Computed values

With DFT (PBEsol), we obtain for the (11-2) facet of Y2PtGe (#11) an electron work function of 3.77 eV. Calculations on CoRh4 (#166) with r2SCAN meta-GGA yield a cell volume per atom of 13.3 Å³ per atom. In experiments on PdSe2 (Pbca), the volume is 21.20 Å³/atom (diffraction). Calculations on PdSe2 (#15) with HSEsol yield a cell volume per atom of 20.2 Å³ per atom. With r²SCAN+rVV10, against HSE06's band edges, we obtain for Na_i in Ag2CuPTe4 (#82) an acceptor ionisation energy (E_A − E_V) of 0.47 eV. Calculations on V5Ge3C (#193) with r2SCAN meta-GGA yield a total magnetic moment per atom of 0.00 μ_B/atom. With r²SCAN+rVV10, we obtain for the (30-1) facet of Cu2Ga2Te3S (#5) a surface energy γ of 0.56 J m⁻². Experimentally, Ba2YInSe5 (Cmc21) has a band gap of 2.31 eV (powder, diffuse reflectance). With HSE06 hybrid DFT, we obtain for Ba2YInSe5 (#36) a calculated band-gap energy of 2.03 eV. As measured, Rh (Fm-3m) has a volume of 13.75 Å³/atom (diffraction). With r2SCAN meta-GGA, we obtain for Rh a cell volume per atom of 13.7 Å³ per atom. Experiment gives Y2Be2SiO7 (P-421m) a volume of 10.50 Å³/atom (diffraction). With DFT-LDA, we obtain for Y2Be2SiO7 (P-421m) a cell volume per atom of 10.1 Å³ per atom. Calculations on LuFe2BC (#63) with r2SCAN meta-GGA yield a formation energy from the elements of -0.33 eV atom⁻¹. With DFT (PBEsol), we obtain for Hg3Se2S (#44) a formation energy from the elements of -0.20 eV atom⁻¹. Calculations on the (111) facet of LiRh2Si2 (#127) with DFT (PBEsol) yield an electron work function of 4.43 eV. Calculations on the (100) facet of half-Heusler TiPdSn with r2SCAN meta-GGA yield a surface energy γ of 1.69 J m⁻². Calculations on Ag2HgSnSeS3 (#1) with HSE06 hybrid DFT yield a calculated minimum direct energy gap of 1.01 eV, a ρ of 5.72 g/cm³ and a formation energy with respect to competing phases of 0 meV per atom. Calculations on Mg2Ti5C3 (#166) with r2SCAN meta-GGA yield a total magnetic moment per atom of 0.00 μ_B/atom. Calculations on a dilute Nb solute in Hf2Zr2N3 (#12) with r2SCAN meta-GGA yield a ΔH_sol(Nb) of 0.64 eV, an enthalpy of solution of Nb at saturation of 0.64 eV and a ΔV_rel(Nb) of -2.3 Å3.